DFT (PBEsol) run on magnesium lanthanum palladium arsenide MgLa₂Pd₃As₄ in C222, Zn on the Pd site (Zn_Pd) (4-fold site), 1 out of 9 finished: density of states within about 0.4 eV of the Fermi level = 0.304 states/eV per atom
DFT (r2SCAN) run on cobalt hafnium silicide Co₂HfSi₂ in I4/mmm, Na on the Hf site (Na_Hf), 1 out of 5 finished: density of states within about 0.4 eV of the Fermi level = 0.440 states/eV per atom
BEEF-vdW run on WC-type ZrSe, neutral interstitial H (Hᵢ), cell size N_atoms = 54 finished: density of states within about 0.4 eV of the Fermi level = 0.230 states/eV per atom
DFT (LDA) run on ordered Sn₀.₂₅Ge₀.₇₅ in P1̄ finished: density of states within about 0.4 eV of the Fermi level = 0.093 states/eV per atom
MS-PBEl run on lanthanum iridium selenide LaIr₄Se₈ in R3̄m, Cl on the Se site (Cl_Se) (site 1 of 2), 1 out of 16 finished: density of states within about 0.4 eV of the Fermi level = 0.281 states/eV per atom
DFT (r2SCAN) run on BaPt2Cd4 in P42/mnm, Mg substituting for Cd, 1 in 16 finished: density of states within about 0.4 eV of the Fermi level = 0.334 states/eV per atom
DFT (PBEsol) run on Ca2NiAgC in P4/mmm finished: density of states within about 0.4 eV of the Fermi level = 0.388 states/eV per atom
HSEsol+SOC run on β-Nb₂C in P3̄1m finished: density of states within about 0.4 eV of the Fermi level = 0.323 states/eV per atom
optB88-vdW run on Hf3TiSe4Te4 in P3m1 finished: density of states within about 0.4 eV of the Fermi level = 0.329 states/eV per atom
mBEEF run on zirconium rhodium germanide ZrRh₃Ge₂ in P6₃/mmc, neutral Rh vacancy (V_Rh) (11-fold site), cell size N_atoms = 36 finished: density of states within about 0.4 eV of the Fermi level = 0.403 states/eV per atom
DFT (PBEsol) run on intermetallic MnSn₂ in I4/mcm finished: density of states within about 0.4 eV of the Fermi level = 0.604 states/eV per atom, spin polarisation near the Fermi level = -28.38 %, largest spin moment on one atom = 2.267 μB [measured: ordered moment = 2.33 μB (for Mn, neutron diffraction)]
BEEF-vdW run on intermetallic Cu₄Zn₃ in R3̄, Al on the Zn site (Al_Zn), 1 out of 12 finished: density of states within about 0.4 eV of the Fermi level = 0.260 states/eV per atom